[PET-OMat-S (machine-learned potential)] Cu3AsTe4 (space group Pmn21, No. 31) (remark: without LO-TO splitting): highest optical phonon frequency at Γ = 181 1/cm
[DFT-PBEsol] ordered Mg0.2Hg0.4Zn0.4Te (space group Imm2, No. 44) (remark: without LO-TO splitting): highest optical phonon frequency at Γ = 278 1/cm
[PET-OMat-S (machine-learned potential)] ordered In0.2Ga0.2Al0.6Sb (space group Imm2, No. 44) (remark: without LO-TO splitting): highest optical phonon frequency at Γ = 321 1/cm
[DFT-PBEsol] ordered Cs1.5Rb0.5NaAs (space group P3m1, No. 156) (remark: without LO-TO splitting): highest optical phonon frequency at Γ = 147 1/cm
[PET-MAD-S 1.6 (machine-learned potential)] Ga5AgMg4 (space group P4/mmm, No. 123) (remark: without LO-TO splitting): highest optical phonon frequency at Γ = 227 1/cm
[MACE-MPA-0 (machine-learned potential)] Pt2Ni5 (space group C2/m) (remark: without LO-TO splitting): highest optical phonon frequency at Γ = 228 1/cm
[SevenNet-l3i5+D3(BJ) (machine-learned potential)] Sb2SeTe2 (space group C2/m, No. 12) (remark: without LO-TO splitting): highest optical phonon frequency at Γ = 184 1/cm; vs measured: Sb2SeTe2 (rhombohedral tetradymite-type, R-3m): highest zone-centre phonon 168 cm⁻¹ (300 K, polarised micro-Raman)
[PET-OMat-S (machine-learned potential)] La3In2Ga2 (space group C2/m) (remark: without LO-TO splitting): highest optical phonon frequency at Γ = 216 1/cm
[SevenNet-l3i5 (machine-learned potential)] Ni5Pt4 (space group C2/m, No. 12) (remark: without LO-TO splitting): highest optical phonon frequency at Γ = 216 1/cm
[DFT-r2SCAN] AuScBaS3 (space group Cmcm, No. 63) (remark: without LO-TO splitting): highest optical phonon frequency at Γ = 330 1/cm
[DFT-PBEsol] In5AgAu3 (space group I-4m2, No. 119) (remark: without LO-TO splitting): highest optical phonon frequency at Γ = 157 1/cm
[PET-OMat-S (machine-learned potential)] In2Pd4Ca (space group I4/mcm, No. 140) (remark: without LO-TO splitting): highest optical phonon frequency at Γ = 202 1/cm
[DFT-PBEsol] Au5Ag6Sn (space group Immm) (remark: without LO-TO splitting): highest optical phonon frequency at Γ = 159 1/cm
[SevenNet-0 (machine-learned potential)] Fe2CoPt3 (space group P2/m) (remark: without LO-TO splitting): highest optical phonon frequency at Γ = 186 1/cm
[DFT-PBEsol] Sn3Ir2 (space group C2/c, No. 15) (remark: without LO-TO splitting): highest optical phonon frequency at Γ = 221 1/cm
[PET-OMat-S (machine-learned potential)] AlCu8 (space group I4/mmm, No. 139) (remark: without LO-TO splitting): highest optical phonon frequency at Γ = 284 1/cm
[DFT-PBEsol] Mo2VB2 (space group P4/mbm, No. 127) (remark: without LO-TO splitting): highest optical phonon frequency at Γ = 687 1/cm
[PET-OMat-S (machine-learned potential)] Au3Ni4 (space group I4/mmm, No. 139) (remark: without LO-TO splitting): highest optical phonon frequency at Γ = 238 1/cm
[DFT-PBEsol] Mg5Ga4Al4 (space group I4/m) (remark: without LO-TO splitting): highest optical phonon frequency at Γ = 297 1/cm
[DFT-PBEsol] CsPb2F5 (space group I4/mmm) (remark: without LO-TO splitting): highest optical phonon frequency at Γ = 314 1/cm
[DFT-PBEsol] ordered Sc2AgIn0.5Al0.5 (space group R-3m, No. 166) (remark: without LO-TO splitting): highest optical phonon frequency at Γ = 273 1/cm
[DFT-PBEsol] BiSnCuSe3 (space group P21/m, No. 11) (remark: without LO-TO splitting): highest optical phonon frequency at Γ = 174 1/cm
[DFT-PBEsol] ScIrO4 (space group P21/c) (remark: without LO-TO splitting): highest optical phonon frequency at Γ = 703 1/cm
[DFT-PBEsol] GaVO3 (space group P63/mmc, No. 194) (remark: without LO-TO splitting): highest optical phonon frequency at Γ = 690 1/cm